Calculated properties

## MgCd2Zn2Se5 in I-4m2
LAK results
remark: doubtful: it includes the strain energy of another functional's geometry
ΔE_f: -0.96 eV/atom

## In5NP3As in Imm2, -3% uniaxial strain along [100]
r2SCAN results
V/N: 23.6 Å³/atom

## NbCuAl in P4/nmm
HISS results
average DOS within approximately ±0.2 eV of the Fermi level: 0.401 states/eV per atom

## Sn2TaS3Te3 in P3m1
r2SCAN-L results
remark: doubtful: it includes the strain energy of another functional's geometry
ΔE_f: -0.37 eV/atom

## CaMg2Cu4 in I4/mmm
HSE06 results
calculated energy gap: 0.00 eV

## AuSb in Cmcm
HSE06 results
remark: doubtful: it relaxed to a cell whose proportions differ from the given one's by over 8%
V/N: 25.5 Å³/atom

## PdAu4Sn in C2/m, +2.25% biaxial strain in the (010) plane
PBEsol results
softest optical mode frequency at q = 0 (negative if unstable): 39.33 cm-1

## Ga4AlBSb6 in P3m1
r2SCAN results
remark: without LO-TO splitting
highest Γ-point phonon frequency: 548 cm-1

## ordered Nb2Te0.5Se0.5 in Imma
r2SCAN+D3(BJ) results
V/N: 20.5 Å³/atom

## zinc-blende GaN in F-43m
mBEEF results
calculated energy gap: 2.09 eV
measured: band gap = 3.3 eV (cubic)

## BaGaNbO5 in C2/c
r2SCAN results
average distance d_avg from Nb to the 6 nearest atoms: 1.992 Å

## TaMoSi in Ima2
PBEsol results
softest optical mode frequency at q = 0 (negative if unstable): 123.6 cm-1
electron-phonon mass enhancement parameter λ: 0.706
electronic mean free path at T = 300 K: 2.532 nm

## GaAl6BN8 in F-43m
revTPSS results
calculated smallest direct gap: 3.148 eV

## Cs2MgH4 in I4/mmm
r2SCAN+D4 results
calculated smallest direct gap: 3.729 eV

## Sc2MnAuC in P4/mmm
r2SCAN results
remark: not the ground state
net magnetic moment μ: 0.62 μB/atom

## BaCu in R-3m
rev-vdW-DF2 results
V/N: 34.4 Å³/atom

## PbSn3Se4 in Cmmm
PBEsol results
calculated energy gap: 0.00 eV

## ZrTa2C in Cmmm
HSEsol results
calculated energy gap: 0.00 eV

## CaMg2Pt3 in P4/mmm
rMS-RPBEl results
V/N: 17.2 Å³/atom

## MnSeF in P3m1, +2.25% shear strain between [11-20] and [1-100]
r2SCAN+rVV10 results
average DOS within approximately ±0.2 eV of the Fermi level: 0.326 states/eV per atom
⟨v_F⟩: 3.205 10⁵ m/s
spin polarisation in the vicinity of the Fermi level: 99.98 %
maximum local spin moment: 3.971 μ_B
energy difference ΔE with respect to the unstrained lattice: 0.563 meV/atom
tangential stress: 0.494 GPa

## CLYC (CLYC)
PBEsol results
V/N: 27.8 Å³/atom
measured: volume = 28.82 Å³/atom (diffraction)

## Sr2Ca2Bi2S in I4/mmm, -3% uniaxial strain along [001]
r2SCAN results
softest optical mode frequency at q = 0 (negative if unstable): 42.64 cm-1

## RbKNa2SeS in Imm2
r2SCAN results
conduction-band effective mass: 0.29 m0

## Cr2MoFe in Fm-3m, on the lattice of V2MoFe
r2SCAN results
remark: doubtful
softest optical mode frequency at q = 0 (negative if unstable): 231.2 cm-1

## Ag2ScAlO4 in P-3m1, 1 + 1 superlattice
PBEsol results
remark: doubtful: two programs disagree under PBEsol
lattice contribution to the c-axis thermal conductivity at 300 K: 22.00 W/(m K)

## AlB2-type zirconium diboride in P6/mmm
HISS results
remark: without LO-TO splitting
highest Γ-point phonon frequency: 824 cm-1

## ZnMoPt6 in P4/mmm
PET-OMAD-S (machine-learned potential) results
ΔE_f: -0.34 eV/atom

## scandium oxysulfide in P-3m1
MVS results
harmonic mean of the directional hole effective masses: 0.745 m0

## IrRh2 in P-3m1
r2SCAN results
average DOS within approximately ±0.2 eV of the Fermi level: 1.124 states/eV per atom
⟨v_F⟩: 5.585 10⁵ m/s
intraband plasma frequency ω_p (isotropic average): 9.510 eV
basal-plane Drude plasma energy ħω_p: 9.722 eV
bare c-axis plasma frequency ω_p,c: 9.072 eV
directionally averaged resistivity–mean free path product: 3.863 10⁻¹⁶ Ω m²

## nickel trialuminide in C2/m, -1% uniaxial strain along [100]
PBEsol results
softest optical mode frequency at q = 0 (negative if unstable): 106.2 cm-1

## Ag3Ga in Pm-3m
PET-OMat-S (machine-learned potential) results
remark: without LO-TO splitting
highest Γ-point phonon frequency: 150 cm-1

## TaWMo4 in Cmmm, -1% biaxial strain in the (010) plane
PET-OMat-S (machine-learned potential) results
energy difference ΔE with respect to the unstrained lattice: 4.731 meV/atom
mean biaxial stress (tension positive): -4.790 GPa